Calculated properties

## triclinic Si2S5 (P1)
r2SCAN+rVV10 results
density: 2.05 g/cm3
energy above the lowest-energy combination of other phases: 15 meV/atom
cohesive energy Ec: 4.20 eV/atom

## cubic perovskite PbZrO3
G0W0@HSE06 results
smallest direct quasiparticle gap from G0W0 on top of HSE06: 3.97 eV
minimum direct gap minus fundamental gap (G0W0 on HSE06): 0.00 eV

## monoclinic Nd2Tb4O8(O2) (C2/m)
DFT-r2SCAN results
mean atomic volume: 14.1 Å^3/atom

## tetragonal V2NiH6 (I4/mmm)
DFT-r2SCAN results
shear modulus: 54 GPa
Young's modulus: 143 GPa

## orthorhombic Cs3Ge8Bi (Imm2)
r2SCANh results
calculated electronic band gap: 1.95 eV

## tetragonal CuCoAuSe3 (P4/nmm)
r2SCAN+rVV10 results
mean atomic volume: 20.9 Å^3/atom

## tetragonal V3Tc3MnRu (P4mm), (103) surface plane
r2SCAN+rVV10 results
surface energy γ: 3.38 J/m2

## monoclinic BiGeS4 (C2/c)
r2SCAN+rVV10 results
mean atomic volume: 23.7 Å^3/atom

## tetragonal LaGa3O6 (P42/nmc), no spin
r2SCAN+U results
ΔEf: -2.54 eV/atom

## double perovskite La2FeIrO6
r2SCAN+U results
density: 8.29 g/cm3
energy above the lowest-energy combination of other phases: 30 meV/atom

## beta-InSe (P63/mmc)
r2SCAN+rVV10 results
ΔEf: -0.65 eV/atom
experimental value: InSe (R3m): formation enthalpy -118 kJ/mol (at 298 K)

## tetragonal Sr4TaP (P4/nmm)
DFT-r2SCAN results
mean atomic volume: 42.7 Å^3/atom

## 3R-CuInO2
r2SCAN+U+rVV10 results
ΔEf: -1.41 eV/atom

## Pb5Ti6SnO18 (Pmm2)
r2SCAN+rVV10 results
magnetic moment per atom: 0.00 μB per atom

## orthorhombic Mn2Pd (Cmmm)
DFT-r2SCAN results
largest site-resolved magnetic moment: 4.03 μB
μ0M: 0.00 T
absolute value of the spin polarization at EF: 0.00 %
energy advantage of parallel spin alignment over the best alternative arrangement: -158.8 meV per magnetic atom

## monoclinic Bi2SnS5 (P21/m)
r2SCAN+rVV10 results
density: 5.73 g/cm3
energy above the lowest-energy combination of other phases: 39 meV/atom
cohesive energy Ec: 3.43 eV/atom

## Zr4IrSi4 (C2/m), compare: mixture
PBEsol against the same mixture relaxed again results
PBEsol energy relative to the mixture of competing phases: 6 meV/atom

## orthorhombic MgV (Pmmn), no spin
DFT-r2SCAN results
mean atomic volume: 19.2 Å^3/atom

## hexagonal Y2TiSnO6 (P-6m2)
r2SCAN+rVV10 results
magnetic moment per atom: 0.00 μB per atom

## monoclinic Ba2GaO3 (Pc)
DFT-r2SCAN results
density: 5.54 g/cm3
energy above the lowest-energy combination of other phases: 29 meV/atom
cohesive energy Ec: 5.09 eV/atom

## monoclinic NaMn3AlO8 (P21)
DFT-HSE06 results
calculated smallest valence-to-conduction band separation at the same k-point: 3.43 eV
density: 4.31 g/cm3
energy above the lowest-energy combination of other phases: -20 meV/atom

## Nb6Mn6BeSi3As2 (P-6)
DFT-r2SCAN results
shear modulus: 101 GPa
Young's modulus: 250 GPa

## AlSiNSeF2 (Cc)
r2SCAN+rVV10 results
magnetic moment per atom: 0.00 μB per atom

## tetragonal La4NiTi2N7 (P42/mmc)
DFT-r2SCAN results
ΔEf: -1.53 eV/atom